Be3Ru (Fm-3m) by DFT-r2SCAN -> net spin moment 0.00 μ_B/atom
B8Se12S3I6 (P6_3/m) by r2SCAN+rVV10 -> V/N 28.8 Å3/atom
KPt2InS6 (C2/m) by DFT-HSE06 -> theoretical E_g (direct) 2.73 eV
Si3N2H6Br6 (P1) by r2SCAN+D4 -> ρ 2.71 g cm⁻³, ΔE vs. competing phases 74 meV/atom
Pu3RaRb4O12 (Cm) by r2SCAN+rVV10 -> B_0 58 GPa
Co2Sr3O5Cl2 (Ccce) by r2SCAN+U+rVV10 -> ρ 4.85 g cm⁻³
RbNi2AsP (P4/nmm) by DFT-r2SCAN -> formation energy from the elements -0.50 eV/atom
LiCaF3 (Pnma) by r2SCAN+rVV10 -> net spin moment 0.00 μ_B/atom
Lu4Ge2O (I4/mmm) by DFT-r2SCAN -> formation energy from the elements -1.39 eV/atom
Co2Cs3O5 (Pm) by r2SCAN+U (remark: the magnetic order is undecided) -> energy of the lowest non-ferromagnetic order relative to the ferromagnetic state -261 meV per magnetic atom
YNaO2 (I4_1/amd) by DFT-r2SCAN -> ρ 4.42 g cm⁻³, ΔE vs. competing phases -122 meV/atom, crystal binding energy relative to isolated atoms 5.77 eV/atom
VCd2BiO6 (Cmc2_1) by r2SCAN+rVV10 -> formation energy from the elements -1.85 eV/atom
NiMnSc (Imma) by DFT-r2SCAN -> formation energy from the elements -0.35 eV/atom
VCr2O6 (Pna2_1) by r2SCAN+U+rVV10 -> net spin moment 0.56 μ_B/atom
V2SrF6 (C2/m) by DFT-r2SCAN -> V/N 15.3 Å3/atom
Cu2SiTe3 (Cc) by HSE06 with spin-orbit coupling -> E_g,dir − E_g (HSE06+SOC) 0.09 eV, HSE06 energy gap without minus with spin-orbit interaction 0.20 eV
LiZnP (F-43m) by DFT-HSE06 -> theoretical E_g (direct) 2.51 eV, ρ 3.64 g cm⁻³, ΔE vs. competing phases -129 meV/atom
SnNH (P2_13) by DFT-HSE06 -> theoretical band-gap energy 2.29 eV
RhNi3Ge3Sb (Pm) by DFT-r2SCAN -> V/N 14.8 Å3/atom
CrOCl2 (Immm) by r2SCAN+U (remark: the magnetic order is undecided) -> maximum magnetic moment on an individual atom 1.84 μB, magnetization 0.31 T, abs(P(E_F)) 100 %, energy of the lowest non-ferromagnetic order relative to the ferromagnetic state 0.0 meV per magnetic atom
Eu2SiO4 (P2_1/m) by DFT-PBE -> maximum magnetic moment on an individual atom 6.69 μB, magnetization 1.53 T, abs(P(E_F)) 93 %, energy of the lowest non-ferromagnetic order relative to the ferromagnetic state 5.9 meV per magnetic atom [experiment: Eu2SiO4 (P21/c): ordered moment 6.45 μB (for Eu, saturation magnetization per Eu ion); Eu2SiO4 (orthorhombic, Pnma): saturation moment per atom 1.71 μB (powder, 0 K)]
MnNaCl3 (I-4) by r2SCAN+U -> theoretical E_g (direct) 3.26 eV
BaBe2B2O6 (Fddd) by DFT-r2SCAN -> formation energy from the elements -2.95 eV/atom
TlVMoCl6 (P3m1) by r2SCAN+U -> formation energy from the elements -1.34 eV/atom
NaLi5O3 (R-3m) by DFT-r2SCAN -> V/N 9.8 Å3/atom
orthorhombic Ga2Se3 (Imm2) by r2SCAN+rVV10 -> ρ 5.07 g cm⁻³, ΔE vs. competing phases 7 meV/atom, crystal binding energy relative to isolated atoms 3.52 eV/atom [experiment: Ga2Se3 (phase not stated): cohesive energy 3.37 eV per atom (heats of formation)]
Pb2ReO5 (C2/m) by DFT-PBEsol -> theoretical band-gap energy 0.99 eV
MoVO5 (P4/n) by r2SCAN+U -> ρ 4.10 g cm⁻³, ΔE vs. competing phases 35 meV/atom
V2Ca3Na2F12 (Cm) by r2SCAN+U -> net spin moment 0.00 μ_B/atom
TiHfPb2O6 (P4mm) by DFT-r2SCAN -> electronic part of the relative permittivity at the r²SCAN level 5.78
Al6Co3Ce (Pmma) by DFT-r2SCAN -> maximum magnetic moment on an individual atom 0.69 μB, magnetization 0.10 T, abs(P(E_F)) 66 %, energy of the lowest non-ferromagnetic order relative to the ferromagnetic state 2 meV per magnetic atom
Pb2Cl3F (Fmm2) by DFT-HSE06 -> formation energy from the elements -1.48 eV/atom